Simulation summary

crystal & symmetry & system & functional & remark & volume [Å³/atom] & expt. \\
\hline
InSe & #58 & - & GGA-PBEsol & doubtful: it relaxed to a cell whose proportions differ from the given one's by over 8% & 25.5 & - \\
AgCu$_{5}$ & #123 & 20 GPa & r²SCAN & - & 11.2 & - \\
MgK2ZnH5F & I4mm & - & r2SCAN+D4 & - & 12.1 & - \\
WRu3 & Pmmn & - & r2SCAN+SOC & - & 14.1 & - \\
La$_{4}$Se$_{3}$SCl$_{4}$ & #6 & biaxial ε$_{∥}$ = +1.2%, (001) plane & PET-OMat-S (machine-learned potential) & - & 25.5 & - \\
Sc$_{2}$HfIr$_{2}$ & #164 & under uniaxial strain of +1.5% in the [11$\bar{2}$0] direction & vdW-DF3-opt2 & - & 19.6 & - \\
BaScSb & #129 & - & SOGGA & - & 31.4 & - \\
Zr6GaSb & Pm-3 & - & mBEEF & - & 21.2 & - \\
ZnTiN2 & I-42d & - & SG4 & - & 11.8 & - \\
W$_{2}$B & #140 & - & SCAN+rVV10 & - & 12.1 & volume = 12.26 Å³/atom (diffraction) \\
Ni$_{2}$GaAl & #194 & - & vdW-DF2 & - & 14.0 & - \\
B19 VPt & - & under uniaxial strain of +4.5% in the [001] direction & PET-OMAD-S (machine-learned potential) & - & 14.1 & unstrained VPt (P4/mmm): volume = 14.08 Å³/atom (diffraction) \\
KAgF$_{2}$ & #194 & biaxial ε$_{∥}$ = +1.5%, (11$\bar{2}$0) plane & GGA-PBEsol & - & 16.4 & - \\
SnGeSeTe & #99 & - & r²SCAN & doubtful: the cell's symmetry or starting geometry may have kept it from a lower structure & 28.2 & - \\
Mg$_{2}$CdZnS$_{4}$ & #160 & - & PET-OMAD-S (machine-learned potential) & - & 17.6 & - \\
HfNiSi & I4/mmm & - & GGA-PBEsol & - & 14.4 & - \\